Comparing methods with experiment: bulk modulus

MnTe2 (Pnnm): calculated: r²SCAN 39 GPa; r2SCAN+rVV10 40.5 GPa | measured: 36 GPa (marcasite)
zinc-blende InSb: calculated: GGA-PBEsol 42.63 GPa; HSE 43.8 GPa; PBE0 45.1 GPa; LDA 46.45 GPa; GGA-PBE 36.72 GPa | measured: 47.4 GPa (zincblende); 46.6 GPa (300 K, from measured elastic constants); 47 GPa (zincblende); 46.5 GPa (zincblende, ultrasonic)
Mg2C (Fm-3m): calculated: GGA-PBEsol 95 GPa; LDA 102.7 GPa; SevenNet-l3i5 (machine-learned potential) 105.2 GPa; HSE 99.89 GPa; r²SCAN 98 GPa | measured: 87 GPa (cubic)
CsNiCl3 (P63/mmc): calculated: r2SCAN+U+rVV10 22.6 GPa; r2SCAN+U 19 GPa; PET-OMat-S (machine-learned potential) 15.99 GPa; GGA-PBE 14.75 GPa; r2SCAN+rVV10 22.8 GPa | measured: 22 GPa (295 K, from ultrasonic elastic constants)